First-principles data

Task: estimate the r²SCAN+D3(BJ) result for a sheet of InGaSSe (Cm) (1 layer).
Answer: calculated minimum vertical band gap 2.305 eV

Q: What does LDA give for c-BN(110) (t_film = 10.3 Å)?
A: The calculated minimum vertical band gap is 2.871 eV.
As measured, BN (hexagonal (layered), P63/mmc) has a smallest direct gap of 6.42 eV (film, 300 K, photocurrent excitation spectroscopy).

Q: What does GLLB-SC give for an isolated sheet of W2SSe3 (P21/m) (2L)?
A: The calculated minimum vertical band gap is 1.964 eV.

Q: What does PW91 give for TlGaSeTe(100) (P4/mbm) (t_film = 12.7 Å)?
A: The calculated minimum vertical band gap is 0.847 eV.

Task: estimate the PBE0@PBE result for Cd3HgZnTe5 (Cm).
Answer: calculated minimum vertical band gap 1.857 eV

Task: estimate the LDA result for the (010) surface of Cu2SnS3 (Cc) (17.2 Å film) (remark: doubtful: the gap is so narrow that the bands may be crossed or inverted).
Answer: calculated minimum vertical band gap 0.048 eV

Task: estimate the r²SCAN+D3(BJ) result for InGaPAs(11-20) (P3m1) (t_film = 8.3 Å).
Answer: calculated minimum vertical band gap 1.739 eV

Q: What does HSE06 give for a (110) slab of BaMg2N2 (≈11-Å-thick layer with the outermost Ba substituted by Ca, indices in the ordered crystal's lattice basis)?
A: The calculated minimum vertical band gap is 0.637 eV.

Q: What does PBEsol give for the (110) surface of rock-salt BaTe (Fm-3m) (9.8 Å film)?
A: The calculated minimum vertical band gap is 1.714 eV.

Task: estimate the HSE06 result for TiO2(10-11) (P3121) (t_film = 3.9 Å).
Answer: calculated minimum vertical band gap 4.276 eV
In experiments on bulk TiO2 (anatase, I41/amd), the smallest direct gap is 3.5 eV.

Task: estimate the HSEsol result for TiGe2O6(001) (C2) (t_film = 17.3 Å).
Answer: calculated minimum vertical band gap 5.514 eV

Task: estimate the HSE06@PBE result for HfGeTe4(110) (Cmc21) (t_film = 11.5 Å).
Answer: calculated minimum vertical band gap 1.075 eV